DFT results

[PBE] half-Heusler GdNiSb: theoretical density = 8.520 g/cm^3, mean distance to the closest neighbouring atom = 2.775 Å, a-axis lattice constant = 6.409 Å, mean bond length between the Gd site and its 4 nearest neighbours = 2.775 Å [measured: a = 6.324 Å (powder)]
[HSE06@PBE] GaInN2 [R-3m, #166], on the lattice of InAlN2: calculated band gap Eg = 1.76 eV [measured: In0.5Ga0.5N (alloy, wurtzite, P63mc): band gap 1.75 eV (film, 295 K, optical absorption)]
[PBE] InLuN2 [P4/mmm, #123] (remark: doubtful): density of states within about 0.2 eV of the Fermi energy = 0.014 states/eV per atom
[SevenNet-0 (machine-learned potential)] AgMo7 [Im-3m, #229]: mean atomic volume = 16.0 Å^3/atom
[PET-OMAD-S (machine-learned potential)] Li2MgSb [P4/mmm]: bulk elastic modulus = 34 GPa
[PBEsol] Ge3Ni3RuSi [Pm, #6], +1.2% biaxial strain in the (001) plane: first-shell Ni bond distance (max.) = 2.904 Å, ε⊥ (normal to the (001) plane) = -1.133 %
[revTPSS] GeSi2N4 [R3m], +3% uniaxial strain along [0001]: calculated band gap Eg = 2.31 eV
[PBE] PtSbSr [P-6m2, #187], on the lattice of BaPtSb: lowest zone-centre optic mode frequency (negative when imaginary) = 51.29 cm⁻¹
[PET-OMAD-S (machine-learned potential)] MgZnF4 [Cmmm]: mean atomic volume = 11.3 Å^3/atom
[SevenNet-0 (machine-learned potential)] KLaO2 [P6_3/mmc, #194]: G_VRH = 26.80 GPa, isotropic Young's modulus in the Voigt–Reuss–Hill (VRH) scheme = 72.91 GPa, c11 = 139.6 GPa, c12 = 65.82 GPa, c13 = 46.95 GPa, c33 = 186.1 GPa
[PBEsol] CuMg14MnO16 [P4/mmm, #123], -2.4% biaxial strain in the (001) plane, other dimensions held: mean distance to the closest neighbouring atom = 2.040 Å, shortest center-to-vertex distance in the Mn coordination polyhedron = 2.056 Å, first-shell Mn bond distance (max.) = 2.098 Å
[PBE] FeNiB [Ima2], +2.4% biaxial strain in the (001) plane: mean atomic volume = 9.3 Å^3/atom
[HSE06@PBE] Al3GaO6 [R3, #146], +2% biaxial strain in the (0001) plane, other dimensions held: calculated Eg (direct) = 6.086 eV [measured: Al3GaO6 (alloy, R-3c): band gap 7.88 eV (film, XPS energy-loss onset)]
[PBEsol] HfZrN [Cmmm], -2% uniaxial strain along [010] (remark: without LO-TO splitting): ω_max(Γ) = 587 cm⁻¹
[rSCAN] zinc-blende indium phosphide: calculated band gap Eg = 1.01 eV [measured: band gap 1.34 eV (298 K)]
[PBEsol+D3(BJ)] Bi2Se [P-3m1], +1% biaxial strain in the (0001) plane: density of states within about 0.4 eV of the Fermi energy = 0.544 states/eV per atom